Calculated properties

| Crystal | Space group | Case | Theory | Remark | Result | measured |
|---|---|---|---|---|---|---|
| SnGeSi2O8 | P3 | at 4 GPa | PBEsol | - | cell volume per atom 16.5 A^3/atom | - |
| ordered In0.75Ga0.25N | #8 | (001) in-plane biaxial strain of -1.2% | PBE | - | cell parameter a 12.67 Å; lattice parameter b 3.443 Å; lattice constant c 6.081 Å; mass per unit volume 6.627 g/cm^3; average nearest-neighbor distance ⟨dNN⟩ 2.065 Å; d_min(In–first shell) 2.128 Å | - |
| cubic Ag2O | Pn-3m | +1.6% uniaxial strain along [110] | PET-OMat-S (machine-learned potential) | - | cell volume per atom 18.5 A^3/atom | unstrained Ag2O (Pn-3m): volume 17.50 Å³/atom (diffraction) |
| Co3 Fe1 Nb2 | #194 | - | PBE | - | E_form -0.16 eV per atom | - |
| Ti | #229 | - | LDA | - | cell volume per atom 15.8 A^3/atom | volume 17.68 Å³/atom (298 K, diffraction) |
| Ga1 In6 Sb7 | #160 | (0001) in-plane biaxial strain of -0.8% | PBE | - | E(ε) − E(0) 1.187 meV atom⁻¹; average of the two in-plane principal stresses (tension taken as positive) -0.671 GPa | - |
| wurtzite HgSe | - | - | PBE | without LO-TO splitting | highest optical phonon frequency at Γ 163 1/cm | HgSe (F-43m): highest zone-centre phonon 133 cm⁻¹ (90 K, Raman scattering) |
| Ge1 Li8 O6 | #185 | uniaxially strained by +1% along [1-100], zero transverse strain | PBEsol | - | direction-averaged hole mass mh (harmonic mean) 2.210 m0; E(ε) − E(0) 0.396 meV atom⁻¹; σ (uniaxial, tension positive) 1.408 GPa | - |
| Pb1 Se5 Sn4 | #139 | (001) in-plane biaxial strain of -1.6% | optB88-vdW | - | cell volume per atom 28.3 A^3/atom | - |
| wurtzite CdTe | P63mc | - | PET-MAD-S 1.6 (machine-learned potential) | without LO-TO splitting | highest optical phonon frequency at Γ 142 1/cm | CdTe (F-43m): highest zone-centre phonon 141 cm⁻¹ (Raman scattering) |
| dhcp Al | P63/mmc | +2% biaxial strain in the (0001) plane | PET-OMat-S (machine-learned potential) | - | lowest zone-centre optic mode frequency (negative when imaginary) 75.53 1/cm | - |
| MgSO | R3m | +0.8% biaxial strain in the (0001) plane | vdW-DF | - | cell volume per atom 15.9 A^3/atom | - |
| N6 Nb2 Ta1 V3 | #6 | uniaxially strained by -3% along [010], zero transverse strain | PET-OMat-S (machine-learned potential) | - | E(ε) − E(0) 18.73 meV atom⁻¹; σ (uniaxial, tension positive) -20.94 GPa | - |
| bcc Fe | - | - | rev-vdW-DF2 | - | Debye characteristic temperature from elastic data 501.1 K | Debye temperature 467 K (α, bulk) |
| Ag1 Cu1 Se1 | #63 | - | MACE-MPA-0+D3(BJ) (machine-learned potential) | - | Hill-averaged shear modulus GH 16.40 GPa; VRH-averaged elastic modulus E 43.72 GPa; Poisson's ratio (Voigt–Reuss–Hill average) 0.333; polycrystalline longitudinal elastic wave velocity vl 3.018 km s⁻¹; vt (polycrystal) 1.511 km s⁻¹; Debye characteristic temperature from elastic data 188.2 K | - |
| Cr1 O3 | #40 | (001) in-plane biaxial strain of -3.6% | r2SCAN+rVV10 | - | cell volume per atom 13.1 A^3/atom | unstrained Cr1 O3 (Ama2): volume 14.71 Å³/atom (diffraction) |